Simulation summary

Bi2TaTi (P-1) | r2SCAN+rVV10 | formation enthalpy -0.12 eV atom⁻¹
MnNbO3 (P-1) | r2SCAN+U | formation enthalpy -2.54 eV atom⁻¹
Pd2RuSnTe6 (Pnma) | r2SCAN+rVV10 | formation enthalpy -0.33 eV atom⁻¹
ZnZrN2 (Pna21) | r2SCAN | formation enthalpy -1.06 eV atom⁻¹
Ni3Sc3Y2 (P4mm) | r2SCAN | formation enthalpy -0.28 eV atom⁻¹
CuH6RaRh (Cmcm) | r2SCAN | formation enthalpy -0.33 eV atom⁻¹
Nb2NdO6Rb (P1), spin-unpolarized | r2SCAN | formation enthalpy -2.88 eV atom⁻¹
Fe6MoTi2 (P6_3/mmc) | r2SCAN | formation enthalpy -0.08 eV atom⁻¹
Ca2LaGaS5 (Pnma) | r2SCAN | formation enthalpy -1.91 eV atom⁻¹
Ag2MgW (P4/nmm) | r2SCAN | formation enthalpy -0.06 eV atom⁻¹
LaMg2O6Ta (P2_1) | r2SCAN | formation enthalpy -3.22 eV atom⁻¹
Cu2P2Pt (P-3m1) | r2SCAN+rVV10 | formation enthalpy -0.07 eV atom⁻¹
AlCaO6Ta2 (Pmmm) | r2SCANh | formation enthalpy -3.03 eV atom⁻¹
Ga2MgO2 (Cm) | r2SCAN | formation enthalpy -1.85 eV atom⁻¹
CrMoO3 (R-3) | HSE06 | formation enthalpy -2.02 eV atom⁻¹
FeLa2S4 (P2/c) | r2SCAN+rVV10 | formation enthalpy -1.89 eV atom⁻¹
Ba4Cr2K2O24Ru4Sr2TiZr (C2/m) | r2SCAN | formation enthalpy -2.42 eV atom⁻¹
CdTe (Pbam) | HSE06+D3 | formation enthalpy -0.44 eV atom⁻¹ [lab value: CdTe (F-43m): formation enthalpy -100.4 kJ/mol (experimental value from handbooks)]
N5P3 (Pna2_1) | r2SCAN | formation enthalpy -0.40 eV atom⁻¹ [lab value: N5P3 (phase not stated): formation enthalpy -71.4 kcal/mol (relative to white phosphorus)]
O3Y2 (Fddd) | r2SCAN | formation enthalpy -3.67 eV atom⁻¹ [lab value: O3Y2 (Ia-3): formation enthalpy -1906.7 kJ/mol]
Fe2ScIrO6 (P-3m1) | r2SCAN | formation enthalpy -1.92 eV atom⁻¹
Al3CO2 (Imm2) | r2SCAN+rVV10 | formation enthalpy -1.68 eV atom⁻¹
Fe2S3 (R-3c) | r2SCAN+rVV10 | formation enthalpy -0.48 eV atom⁻¹
AlCa2W (P-1) | r2SCAN | formation enthalpy -0.06 eV atom⁻¹